Computed values

Formula; Symmetry; Case; Method; Remark; Result; experimental value
MgIn2SiTeSe3; #8; -; GGA-PBEsol; -; ΔEf -0.49 eV atom⁻¹; -
B2 MnPd; -; -; GGA-PBEsol; not the ground state; "cell parameter a 3.069 Å; mass per unit volume 9.268 g/cm^3; average nearest-neighbor distance 2.658 Å; smallest first-neighbour distance of manganese 2.658 Å; longest center-to-vertex distance in the Mn coordination polyhedron 2.658 Å"; a = 3.16 Å (β, CsCl type, approximate)
Sc3IrO6; #148; -0.5% biaxial strain parallel to (0001); SevenNet-l3i5 (machine-learned potential); -; atomic volume 12.1 Å3/atom; -
MgCN2; #166; -1.5% biaxial strain parallel to (11-20); mBJ; -; directionally averaged hole effective mass (harmonic mean) 1.332 m_0; -
NbMo2SiC4; #156; ordered, space group P3m1, 30% unlike pairs; GGA-PBEsol; -; atomic volume 12.4 Å3/atom; -
Mg2CdHg2Te5; #20; -; HSE06; -; ΔEf -0.64 eV atom⁻¹; -
HfNbS3Te; #156; -0.75% uniaxial deformation along [1-100]; MS-B86bl; -; calculated energy band gap 0.00 eV; -
Ag2Cu5; #166; -; EAM (force field); -; ΘD (elastic) 318.8 K; -
CBrN; #129; -; r²SCAN+D3(BJ); without LO-TO splitting; maximum zone-center phonon frequency (no LO-TO splitting) 2242 1/cm; CBrN (Pmmn): highest zone-centre phonon = 2190 cm⁻¹ (polycrystal, 78 K, Raman)
YAuPb; #194; -; HSE06; -; ΔEf -0.63 eV atom⁻¹; -
Ge2N2O; Imm2; -1% biaxial strain in the (100) plane; r²SCAN+rVV10; -; effective mass of electrons 0.32 m_0; -
ZnHg4Se2Te3; #119; +0.5% biaxial strain parallel to (001); r²SCAN; -; relative change in the (001) interplanar spacing -0.679 %; -
C7H5NO5; P-1; -1.5% biaxial strain in the (001) plane; rVV10; -; calculated direct band gap 2.260 eV; -
UCu2Sn2; #129; -; HSE06; doubtful: it includes the strain energy of another functional's geometry; ΔEf -0.32 eV atom⁻¹; -
coffinite (USiO4); -; -; PBEsol+U; -; highest spin moment of any atom 2.018 μ_B; -
CrZn12; Im-3; -; r²SCAN; not the ground state; atomic volume 15.0 Å3/atom; -
Zr3Mo3Ge2Si; #189; in the Zr3Ru3Ge2Si lattice; GGA-PBEsol; -; density of states N(E) averaged over approximately EF ± 0.2 eV 1.005 states/eV per atom; -
Mo3Se4Te2; #187; -; mTASK; -; calculated direct band gap 0.570 eV; -
CoRuNi4Zn2C2; #139; -; r²SCAN; -; ΔEf -0.03 eV atom⁻¹; -
Ta6FeP2; #189; -; HSE06; -; atomic volume 15.5 Å3/atom; -
LiBaCoH6; #216; -; GGA-PBEsol; without LO-TO splitting; maximum zone-center phonon frequency (no LO-TO splitting) 1842 1/cm; -
HfInSe2; #166; -; LDA; -; calculated energy band gap 0.00 eV; -
ThNI; #129; -; MS-B86bl; -; calculated direct band gap 2.837 eV; -
Cs2InBiI6; R3; +2.25% shear strain between [1-100] and [0001]; r²SCAN; doubtful: the cells may differ in a second way, such as a distortion that only some of them made, so their differences needn't come from the stated change; directionally averaged hole effective mass (harmonic mean) 0.069 m_0; -